First-principles data

According to HSE06@PBE, wurtzite ZnSe has a theoretical band-gap energy of 2.43 eV. Measurements on it find a band gap of 2.87 eV (at 15 K, by transmission spectroscopy, on a single crystal). At the DFT-PBEsol level, ZnSiN2 [P3m1] shows a harmonic mean of the directional hole effective masses of 0.619 mₑ, a Hill shear modulus of 94.31 GPa, a VRH-averaged elastic modulus E of 241.6 GPa, a c11 of 319.3 GPa and a c12 of 125.3 GPa. According to DFT-r2SCAN, marcasite-type FeP2 [Pnnm] has a V/N of 12.7 Å³ per atom. At the PET-OMAD-S (machine-learned potential) level, Ge₂Si [I4₁/amd] (+2% equibiaxial strain in (001)) shows an E_strain of 6.208 meV per atom and an average in-plane stress (σ_xx + σ_yy)/2 (tensile > 0) of 2.249 GPa. At the DFT-PBEsol level, BeTe [F-43m] (-0.8% equibiaxial strain in (001)) shows a theoretical direct band gap of 3.551 eV. Measurements on unstrained BeTe (F-43m) find a smallest direct gap of 4.2 eV. At the DFT-PBEsol level, ScAu₂Mg [Fm-3m] shows a density ρ of 10.68 g/cm³, a mean distance to the closest neighbouring atom of 2.860 angstrom, an a of 6.604 angstrom and an average Mg-site bond length (8 nearest neighbors) of 2.860 angstrom. According to PBE+D3, AlSb [F-43m] (-1.5% biaxial strain in the (110) plane) has an E_strain of 4.670 meV per atom and an average in-plane stress (σ_xx + σ_yy)/2 (tensile > 0) of -1.693 GPa. At the non-SCC DFTB (tight binding) level, stishovite (SiO2) [P42/mnm] (at 8 GPa) shows a V/N of 7.4 Å³ per atom. Measurements on SiO2 (P42/mnm) at ambient pressure find a volume of 7.77 Å³/atom (diffraction). At the DFT-PBEsol level, AgAu [P4/mmm] shows a theoretical band-gap energy of 0.00 eV. According to PBE0@PBE, BaHgO₂ [R-3m] (-1.5% equibiaxial strain in (0001)) has a theoretical direct band gap of 4.934 eV. According to DFT-PBEsol, CaHg [R-3m] has a compression modulus of 42 GPa. At the DFT-r2SCAN level, rock-salt YS [Fm-3m] shows an EPC constant λ of 0.744 and an electron mean free path at 300 K of 4.010 nm. At the DFT-PBEsol level, InAlN₂ [R3m] (-1% equibiaxial strain in (0001)) shows an a of 3.265 angstrom, a c-axis lattice parameter of 16.46 angstrom, a density ρ of 5.567 g/cm³, a mean distance to the closest neighbouring atom of 1.944 angstrom, a smallest first-neighbour distance of aluminum of 1.860 angstrom and a distance from Al to its farthest first-shell neighbor of 1.968 angstrom. According to DFT-r2SCAN, hexagonal La₂O₂S ((0001) in-plane biaxial strain of +2.4%, no out-of-plane cell relaxation) has a CBM effective mass of 1.00 mₑ. According to LAK, NaTiSe₂ [R-3m] has a net spin moment of 0.25 Bohr magnetons per atom. At the DFT-PBEsol level, 2H-ZnS (+1% equibiaxial strain in (0001)) shows a V/N of 19.4 Å³ per atom. In the lab, unstrained ZnS (P63mc) shows a volume of 19.81 Å³/atom (diffraction). According to revPBE, LaRh₂Si₂ [I4/mmm] has a mean density of states in a window of roughly ±0.2 eV centred on E_F of 0.524 states/eV per atom. According to DFT-r2SCAN, AlCu₃ [P-6m2] (lattice fixed to that of NiCu₃) has a mean density of states in a window of roughly ±0.2 eV centred on E_F of 0.249 states/eV per atom, an average Fermi velocity of 8.140 10⁵ m/s, a free-carrier plasma energy averaged over all directions of 7.507 eV, a ħω_p,ab of 7.208 eV, a Drude plasma frequency for light polarized along c of 8.071 eV and an orientation-averaged ρλ product of 9.119 10⁻¹⁶ Ω m². According to DFT-PBEsol, LaCuSe₂ [R-3m] (remark: without LO-TO splitting) has a highest Γ-point phonon frequency of 325 1/cm. According to r2SCAN+D4, LaOCl [P4/nmm] (pressurized to 4.5 GPa) has a V/N of 18.4 Å³ per atom. As measured, LaOCl (P4/nmm) at ambient pressure has a volume of 19.46 Å³/atom (diffraction). According to DFT-PBEsol, PbS [P6₃/mmc] has a V/N of 31.3 Å³ per atom. Experiment gives PbS (Fm-3m) a volume of 25.86 Å³/atom (120 K, diffraction). At the DFT-PBE level, WGeSi [P4/nmm] shows a V/N of 14.7 Å³ per atom. At the DFT-PBEsol level, zinc-blende InSb [F-43m] shows a Hill shear modulus of 20.67 GPa, a VRH-averaged elastic modulus E of 53.38 GPa, a c11 of 60.98 GPa, a c12 of 33.35 GPa, a c44 of 27.09 GPa and a VRH Poisson's ratio of 0.291. As measured, it has a shear modulus of 22.1 GPa (isotropic average of measured elastic constants), a Young's modulus of 61.9 GPa (zincblende, isotropic polycrystal average), a C11 of 67 GPa (zincblende, single crystal, 298 K, adiabatic), a C12 of 36.6 GPa (single crystal), a C44 of 30.2 GPa (ZnS type, single crystal, adiabatic) and a Poisson's ratio of 0.27 (sphalerite). According to MS2, AlBAs₂ [P-4m2] has a V/N of 18.0 Å³ per atom.